When PdIn₇V₈O₃₂ [P1̄] is calculated with HSE06 (remark: the magnetic order is undecided), the maximum local magnetic moment is 0.58 μB and the μ_0M is 0.02 T.
When KHg(NO3)Br2 [P63/mmc] is calculated with r²SCAN+rVV10, the total magnetic moment per atom is 0.00 μB per atom.
When Rb₂LiGaF₆ [Fm3̄m] is calculated with HSE06, the theoretical min. direct gap is 8.85 eV and the theoretical electronic band gap E_g with SOC included is 8.84 eV.
We ran r2SCAN on RbLaSiS₄ [Pnma] (remark: or more) and found that its m*_e along the heaviest axis is 50 m_e and its effective hole mass m_h* along the direction of largest mass is 50 m_e.
When BiZrO₄ [P1̄] is calculated with derived from HSE06, and from the study of self-trapping (r²SCAN, with the carrier's self-interaction removed), with any spin-orbit correction, the theoretical energy gap, corrected for any spin-orbit coupling, minus the depth of the self-trapped electron state below the CBM is 0.92 eV.
We ran HSE06+D3 on Sr₂MgTeO₆ [C2/m] and found that its theoretical VBM–CBM gap is 5.02 eV.
When the (221) surface of Mn₃Pd₅ [Cmmm] is calculated with r2SCAN, the r²SCAN adsorption energy of H is -0.52 eV, the r²SCAN adsorption energy of S is -1.786 eV and the hydrogen adsorption energy minus sulfur adsorption energy with the r2SCAN meta-GGA functional is 1.27 eV.
We ran the study of doping limits (r²SCAN, against HSE06's band edges) on BaTi₂O₅ [C2] and found that its n-type dopability limit below the conduction-band minimum (CBM) is -0.32 eV and its p-type Fermi level limit above E_v is 1.46 eV.
We ran r2SCAN on MnCo₂Ga₄ [R3̄m] and found that its maximum local magnetic moment is 3.29 μB, its μ_0M is 0.00 T, its magnitude of the spin polarisation P at the Fermi energy is 0.00 % and its magnetic energy difference ΔE = E_other − E_FM (lowest-energy other order) is -22 meV per magnetic atom.
We ran r²SCAN+rVV10 on Sc₂InSe₄ [C2/m] and found that its ΔH_f is -1.53 eV atom⁻¹.
We ran r2SCAN on the (001) surface of Sc₃Te₂Se₂ [C2/m] and found that its WF is 4.33 eV.
When Pr₂Tb₃Si₄ [Pnma] is calculated with r2SCAN, the bulk modulus is 76 GPa.
We ran r2SCAN on the (10-10) surface of Th2Mn12P7 [P-6] and found that its r²SCAN adsorption energy E_ads of molecularly adsorbed H₂ is -0.33 eV.
When TlTaS₃ [Pnma] is calculated with r2SCAN, the atomic volume is 23.8 Å³/atom. Experimentally, TlTaS3 (Pnma) has a volume of 22.97 Å³/atom (diffraction).
When Cd₃BeS₄ [I4̄2m] is calculated with HSE06 with spin-orbit coupling where it matters, averaged at 300 K, over all directions, the average effective mass of holes with the HSE06 hybrid functional is 0.96 m_e.
When HfZr₂N₄ [Cmcm] is calculated with r²SCAN (on a learned potential's structures, which DFT didn't relax again where its forces were small, with any size correction from that potential's own relaxations) (remark: here with no correction for the supercell's size), the copper interstitial migration energy along the most favorable pathway is 2.052 eV.
When Ba4ZrTi3O12 [I4mm] is calculated with r2SCAN, the atomic volume is 13.4 Å³/atom.
When Na₃Sr₃GaP₄ [P6₃mc] is calculated with an optimally tuned hybrid (PBE-based), the short-range HFX fraction α_SR (tuned) is 25.4 % and the spread of the WF selected for tuning is 3.28 Å².
When kalininite (ZnCr₂S₄) is calculated with r2SCAN, the energy lowering from the most stable collinear to a non-collinear spin structure is 0.5 meV per magnetic atom, the noncollinear stabilization energy with the crystal structure held fixed is 0.8 meV per magnetic atom, the E(lowest coplanar or collinear) − E(noncoplanar) is 0.0 meV per magnetic atom, the energy gain of the lowest magnetic state found (collinear or noncollinear) over the trial's own order is 0.5 meV per magnetic atom, the ∠(S_i, S_j) for the closest spins that are neither parallel nor antiparallel is 60 degrees and the net moment per magnetic atom from an unconstrained noncollinear calculation is 0.00 μB.
When the (110) surface of Sr2La2O5 [Cmce] is calculated with r2SCAN, the H adsorption energy at an anion site is 0.11 eV.
When ZnAl2Se2S2 [C2] is calculated with r2SCAN, the ΔH_f is -1.09 eV atom⁻¹.
When the (010) surface of Nb₅In [C2/m] is calculated with r2SCAN, the WF is 4.29 eV.
We ran r2SCAN on the (001) surface of Sc₅Sn [Cmmm] and found that its surface energy is 1.16 J m-2.
When the (001) surface of Ba₂Ru₃O₁₀ [C2/m] is calculated with r2SCAN, the ionization energy is 5.20 eV.